According to rVV10, InAlGa2TeSe3 [Cm] (+1.6% biaxial strain in the (100) plane) has a computed lowest direct band-gap energy E_dir of 0.250 eV.
At the r²SCAN level, CaCr₂As₂ [P3̄m1, no. 164] (remark: not the ground state) shows a near-Fermi-level density of states (DOS, window half-width ≈ 0.2 eV) of 0.276 states/eV per atom, a spin polarization P close to the Fermi level of 98.63 % and a highest spin moment of any atom of 3.726 Bohr magnetons.
At the r²SCAN level, Ba₄H₄IBr₃ [I4mm, no. 107] shows a static εr of 9.5.
At the r2SCAN+SOC level, ordered Cu₃Sn₀.₅Ge₀.₅ [P6̄m2, no. 187] shows an average volume per atom of 13.2 Å3/atom.
According to SevenNet-l3i5 (machine-learned potential), Sn₂Pb₃Se₂Te₃ [R3m, no. 160] has an average volume per atom of 32.2 Å3/atom.
At the r²SCAN level, BaRuIrGe₂ [I4̄m2, no. 119] shows a ρ0λ along c of 13.29 10⁻¹⁶ Ω m².
At the GGA-PBEsol level, LiBSiS₄ [I4̄, no. 82] shows a static εr of 7.7.
According to MACE-MPA-0 (machine-learned potential), LiCa₂PO [P4/mmm, no. 123] has a minimum optical phonon frequency ω_min at the Γ point (imaginary modes negative) of 86.77 cm^-1.
According to MACE-MPA-0+D3(BJ) (machine-learned potential), CdI2-type VI₂ (-3% strain applied along the [11̄00] axis) (remark: without LO-TO splitting) has a maximum zone-center phonon frequency (no LO-TO splitting) of 218 cm^-1.
According to MACE-MPA-0 (machine-learned potential), Ti₂GaO [R3m, no. 160] (remark: without LO-TO splitting) has a maximum zone-center phonon frequency (no LO-TO splitting) of 396 cm^-1.
At the HLE17 level, Sr₂BaBN₃ [P4/mmm, no. 123] (remark: doubtful) shows a hole effective mass (harmonic mean over directions) of 0.924 m0.
At the r²SCAN level, K₂GeClBr₃ [Immm, no. 71] shows a minimum optical phonon frequency ω_min at the Γ point (imaginary modes negative) of -104.8 cm^-1.
According to MACE-MPA-0 (machine-learned potential), Cu₂GeS₂Se [Imm2, no. 44] (+1% biaxial strain parallel to (001)) has an E(ε) − E(0) of 0.886 meV per atom and a ⟨σ∥⟩ (tension positive) of 0.711 GPa.
At the r²SCAN level, LaHgPO [P4/nmm, no. 129] shows a minimum optical phonon frequency ω_min at the Γ point (imaginary modes negative) of 18.99 cm^-1.
According to vdW-DF-cx, ScMo₅ [P4/mmm, no. 123] has an average volume per atom of 16.1 Å3/atom.
When unstrained In2O3 (cubic bixbyite, Ia-3) is measured, the highest zone-centre phonon is 636.2 cm⁻¹ (single crystal, 10 K, Raman spectroscopy). According to r²SCAN, In₂O₃ [C2/m, no. 12] (+3% uniaxial deformation along [100], cell otherwise fixed) (remark: without LO-TO splitting) has a maximum zone-center phonon frequency (no LO-TO splitting) of 603 cm^-1.